| Compound | Symmetry | Case | Method | Remark | Result | experimental value |
|---|---|---|---|---|---|---|
| InGa3PBi3 | Amm2 | - | DFT (r2SCAN) | - | lattice constant a 4.402 Å; lattice constant b 8.786 Å; lattice constant c 12.51 Å; density 6.739 g/cm³; mean distance to the nearest neighbour 2.583 Å; mean distance from P to its 4 nearest neighbours 2.534 Å | - |
| YRuIrB2 | #119 | substitutional nickel impurity at the ruthenium site, 1 in 5 | DFT (LDA) | doubtful: it includes the strain energy of another functional's geometry | substitution energy -0.12 eV | - |
| CsICl6 | #166 | neutral cesium vacancy, 32-atom cell | hybrid DFT (HSE06) | - | calculated widest gap near the Fermi level 2.865 eV; calculated gap between filled and empty levels 0.000 eV | - |
| Ti2ZnGe3(010) surface | #38 | 5.5 Å film | hybrid DFT (HSE06) | - | calculated band gap 0.00 eV | - |
| HfTi5N5 | P-1 | C substituting for N (site 1 of 3), 1 in 15 | GAM | - | density of states within about 0.4 eV of the Fermi level 0.476 states/eV per atom | - |
| Ba3Zn2NiO6 | C2 | - | DFT-PBEsol | - | volume 16.3 Å³ per atom | - |
| HfIrAl2 | #63 | - | PET-OMat-S (machine-learned potential) | without LO-TO splitting | top optical phonon 379 cm⁻¹ | - |
| triclinic CuWO4 | P-1 | - | r2SCAN-L | not the ground state | density of states within about 0.4 eV of the Fermi level 0.076 states/eV per atom; spin polarisation near the Fermi level -20.96 %; largest spin moment on one atom 0.648 μB | ordered moment 0.67 μB (triclinic cuproscheelite, for Cu) |
| NbFeNiGa | #119 | - | mBEEF | - | density of states within about 0.4 eV of the Fermi level 0.531 states/eV per atom | - |
| WHfTe4 | #8 | - | rev-vdW-DF2 | - | density of states within about 0.4 eV of the Fermi level 0.651 states/eV per atom | - |
| Pb5S3Te2(010) surface | #166 | 8.7 Å film | DFT-PBEsol | - | electron affinity 3.62 eV | - |
| InGa2Te4(101) surface | #121 | 10.9 Å film | r2SCAN+SOC | - | electron affinity 4.74 eV | - |
| PtCu8 | #139 | - | DFT (r2SCAN) | - | volume 12.0 Å³ per atom | - |
| Fe4Zn3 | - | slab cut parallel to the (001) plane, about 10 Å thick ({100} on the underlying cubic axes), with In for the outermost Zn | DFT-PBEsol | - | density of states within about 0.2 eV of the Fermi level 0.750 states/eV per atom; spin polarisation near the Fermi level -3.93 %; largest spin moment on one atom 2.188 μB | - |
| Sc3Hf2ZrN6 | #12 | - | DFT (r2SCAN) | - | density of states within about 0.4 eV of the Fermi level 0.230 states/eV per atom | - |
| SrAgSi | #119 | - | hybrid DFT (HSE06) | - | density of states within about 0.4 eV of the Fermi level 0.482 states/eV per atom | - |
| SrAcO2I | #107 | substitutional chlorine impurity at the iodine site, 11.1% Cl | hybrid DFT (HSE06) | - | lattice constant a 4.290 Å; lattice constant c 14.02 Å; mean distance from the doped site to its 22 nearest neighbours 4.102 Å; change in volume per atom -0.814 % | - |
| Cu5AgZnO8 | #71 | - | DFT (r2SCAN) | - | density 5.387 g/cm³; mean distance to the nearest neighbour 1.906 Å; lattice constant a 6.448 Å; lattice constant b 6.630 Å; lattice constant c 8.926 Å; mean distance from Cu to its 4 nearest neighbours 1.882 Å | - |
| Ge3O4 | #55 | - | hybrid DFT (HSE06) | - | volume 13.0 Å³ per atom | - |
| AgBSe2 | #2 | 2D slab, 2 layers | HSE06+D3 | - | calculated band gap 2.24 eV | - |
| GaAl5P6 | #146 | neutral gallium vacancy, 48-atom cell, from the pure elements | DFT (LDA) | doubtful: it includes the strain energy of another functional's geometry | defect formation energy 4.98 eV | - |
| TiSTe | #10 | 2D slab, 1 layer | r2SCAN+D3(BJ) | - | mean distance to the nearest neighbour 2.534 Å; height between the outermost atoms 3.738 Å; lattice constant a 3.478 Å; lattice constant b 6.218 Å | - |
| AgInBi | F-43m | - | DFT (r2SCAN) | - | lattice constant a 6.859 Å | - |
| CdZn6O7 | #44 | substitutional copper impurity at the zinc site (site 3 of 3), 1 in 12 | DFT (r2SCAN) | - | lattice constant a 3.292 Å; lattice constant b 23.36 Å; lattice constant c 4.471 Å; mean distance from the doped site to its 4 nearest neighbours 1.970 Å; change in volume per atom -0.423 % | - |
| MgZrRh(001) surface | #62 | 12.2 Å film | DFT-PBEsol | - | work function 3.55 eV | - |
| pyrite-type lead(IV) oxide | #205 | substitutional aluminum impurity at the lead site, 1 in 16 | DFT-PBEsol | - | net spin moment of the cell 1.064 μB; largest spin moment on one atom 0.457 μB | - |
| Fe2PtPdNi2(101) surface | #123 | 10.2 Å film | DFT (r2SCAN) | - | net moment 1.42 μB per atom | - |
| Pb2CdSn2S5 | #12 | neutral antisite tin on the lead sublattice, 30-atom cell, from the pure elements | vdW-DF-cx | doubtful: it includes the strain energy of another functional's geometry | defect formation energy 0.77 eV | - |
| Ti2SnPtSe8 | #12 | 2D slab, 1 layer | HSE06+D3 | - | calculated band gap 0.64 eV | - |
| La6AgIn5 | - | slab cut parallel to the (010) plane, about 8 Å thick ({110} on the underlying cubic axes) | rMS-RPBEl | - | density of states within about 0.2 eV of the Fermi level 1.130 states/eV per atom | - |
| VSe2H | #160 | - | r2SCAN+D3(BJ) | - | volume 14.9 Å³ per atom | - |
| AlAsSiS | #156 | 2D slab, 1 layer | rVV10 | - | cleavage energy 0.31 J/m² | - |